| compound | symmetry | system | method | result | expt. |
|---|---|---|---|---|---|
| Ca5Mn2Bi6 | Pbam | - | PBE | largest spin moment on one atom 3.850 μB | - |
| orthorhombic CrVO4 | - | uniaxial strain ε = -0.5% along [001] | SCAN | largest spin moment on one atom 2.763 μB | unstrained CrVO4 (Cmcm): ordered moment = 2.1 μB (for Cr, 4.2 K) |
| TiTaO4 | P-4m2 | under an applied pressure of 16 GPa | HSE06 | largest spin moment on one atom 0.698 μB | - |
| Zn2Fe2Ir2O9 | P-3c1 | - | r2SCAN | largest spin moment on one atom 3.980 μB | - |
| RbMnSb | P4/nmm | - | PBE | largest spin moment on one atom 4.096 μB | ordered moment = 4.22 μB (powder, for Mn, 9.9 K, neutron diffraction) |
| MnZnSe2 | P3m1 | - | AM05 | largest spin moment on one atom 4.643 μB | - |
| Li3Fe3TiO8 | R-3m | - | r2SCAN | largest spin moment on one atom 4.100 μB | - |
| NaZnCoF6 | P4_2nm | - | PBE+U | largest spin moment on one atom 3.260 μB | - |
| K3MnGe2O7 | C2/c | - | r2SCAN | largest spin moment on one atom 3.640 μB | - |
| FeBr3 | R-3 | - | LDA+U | largest spin moment on one atom 3.940 μB | ordered moment = 4.9 μB (single crystal, for Fe, 4.8 K, single-crystal neutron diffraction) |
| Na4CuPdF8 | P-1 | +2.4% isotropic strain within the (001) plane | r2SCAN | largest spin moment on one atom 0.760 μB; energy relative to the unstrained cell 3.231 meV/atom; mean in-plane stress, positive in tension 1.623 GPa | - |
| MnS | Cmc2_1 | - | PBEsol | largest spin moment on one atom 3.776 μB | MnS (α, Fm-3m): ordered moment = 5 μB (for Mn, low temperature, neutron diffraction) |